Computed values

Compound & Symmetry & System & measured & Theory & Result \\
\hline
Zr$_3$O$_4$S$_2$ & I4/mmm & - & - & HSE & calculated electronic band gap 2.5 eV \\
YFe$_2$GeSi & I4mm & double counting: fixed, kelvin: 600 & - & PBEsol+DMFT at 600 K with a fixed double counting & percentage of magnetic-ion-derived states at the poorer edge of the DMFT gap E$_g$, reported as 0 if E$_g$ is zero or set by a wide band 0.0 % \\
MnSbO$_4$ & Cmmm & - & - & r2SCAN+rVV10 & maximum local moment m$_{max}$ 3.27 μB; μ_0M_s 0.00 T; energy of the lowest non-ferromagnetic order relative to the ferromagnetic state -66 meV per magnetic atom \\
Yb$_2$ZrS$_4$ & Cmmm & U: 5, valence: 2 & - & r2SCAN+U, with Yb²⁺ and U = 5 eV & highest filled 4f level in r2SCAN+U 1.4 eV \\
LaSeS & C2/m & - & - & r²SCAN & cell volume per atom 28 Å³ per atom \\
KAuSe & P6$_3$/mmc & - & - & r²SCAN & mass density 6.41 g/cm³; energy above the convex hull of competing phases 72 meV per atom; cohesive energy of the solid 3.04 eV/atom; N(E$_F$) 0.03 per eV per atom \\
Sr$_5$P$_4$ & Cmce & - & - & r²SCAN & net spin moment 0.0 μ_B/atom \\
Mn$_2$Cl$_5$ & P2$_1$ & - & - & r2SCAN+U+rVV10 & E$_f$ -1.4 eV/atom \\
Rb$_2$NiPdF$_6$ & I4/mmm & - & - & HSE & E$_f$ -2.3 eV/atom \\
δ-CsPbI3 & Pnma & - & bulk modulus 14 GPa (powder, synchrotron XRD in a diamond anvil cell) & r2SCAN+rVV10 & incompressibility 16 GPa \\
K$_2$LaNbO$_4$(O$_2$) & P-42$_1$m & - & - & r²SCAN & mass density 4.15 g/cm³; energy above the convex hull of competing phases 65 meV per atom; cohesive energy of the solid 5.46 eV/atom \\
LiGeCl$_3$ & R3c & - & - & HSE & calculated E$_g$^dir 4.42 eV \\